First-principles data

Formula & Symmetry & System & observed & Theory & Result \\
\hline
2H-CuAlO2 & P63/mmc & - & volume = 9.99 Å³/atom (diffraction) & PBEsol & V/N 10.0 Å³/atom \\
cubic PdP$_{2}$ & #205 & - & - & r2SCAN & Hill-averaged shear modulus G$_{H}$ 99.58 GPa; Young's modulus (Voigt–Reuss–Hill average) 245.4 GPa; elastic modulus C$_{11}$ 342.6 GPa; elastic modulus C$_{12}$ 57.98 GPa; elastic modulus C$_{44}$ 78.14 GPa \\
orthorhombic Nb$_{6}$MoOs & #47 & - & - & r2SCAN & crystal density 10.26 g/cm³; nearest-neighbor distance averaged over all atoms 2.795 Å; lattice parameter a 3.237 Å; lattice parameter b 6.458 Å; c 6.532 Å; avg. NN distance at the Os site (8 neighbors) 2.780 Å \\
antiperovskite Ba$_{3}$SnO & - & +3% uniaxial strain along [001] & - & PBEsol & strain energy E$_{s}$ 5.213 meV/atom; stress along the uniaxial loading direction (positive for tension) 1.824 GPa \\